DFT results

Mg2Si (Fm-3m, #225) by AM05 → volume 21.1 Å³ per atom [measured: volume 21.22 Å³/atom (diffraction)]